1. KAgF2 [P63/mmc]: HSE06 E$_f$ -1.92 eV per atom
2. Au2Hg2Sc2TeS5 [P1]: BEEF-vdW (remark: doubtful: it includes the strain energy of another functional's geometry) E$_f$ -0.70 eV per atom
3. cubic magnesium scandium iridium silicide MgScIrSi [F-43m, #216]: MS0 E$_f$ -0.48 eV per atom
4. triclinic Al1 Se3 Te1 Tl1 Zn1 [P1, #1]: LDA E$_f$ -0.48 eV per atom
5. rhombohedral sodium strontium indium iodide NaSr$_2$InI$_6$ [R3, #146]: r2SCAN E$_f$ -1.69 eV per atom
6. SeO3 [Pnna]: PBEsol E$_f$ -0.37 eV per atom [lab value: SeO3 (P-421c): formation enthalpy = -39.9 kcal/mol (298 K)]
7. AgAlTe2 [Pmn21]: HSE06 E$_f$ -0.41 eV per atom
8. triclinic magnesium zinc mercury arsenide Mg$_4$Zn$_3$HgAs$_4$ [P1, #1]: SOGGA11 E$_f$ -0.46 eV per atom
9. orthorhombic Cd2 Mg1 S2 Te1 [Imm2, #44]: PET-OMat-S+D3(BJ) (machine-learned potential) E$_f$ -0.77 eV per atom
10. trigonal Bi2 In3 P1 [P3m1, #156]: SCAN (remark: doubtful: it includes the strain energy of another functional's geometry) E$_f$ -0.08 eV per atom
11. tetragonal intermetallic Ti$_3$MoIn$_2$ [P4/mmm, #123]: LDA (remark: doubtful: it includes the strain energy of another functional's geometry) E$_f$ -0.26 eV per atom
12. rhombohedral rubidium sodium mercury arsenide Rb$_2$Na$_2$HgAs$_2$ [R-3m, #166]: RPA@r2SCAN E$_f$ -0.45 eV per atom
13. rhombohedral intermetallic BaCu$_2$Ni [R3m, #160]: OFR2 E$_f$ -0.03 eV per atom
14. Cs3KLi4O4 [P1]: r2SCAN E$_f$ -1.43 eV per atom
15. hexagonal intermetallic SrPdZn [P-6m2, #187]: HSE06 E$_f$ -0.61 eV per atom
16. hexagonal intermetallic ScRh$_3$ [P6$_3$/mmc, #194]: PBEsol E$_f$ -0.56 eV per atom [lab value: ScRh3 (Pm-3m): formation enthalpy = -206.8 kJ/mol (powder, direct synthesis calorimetry)]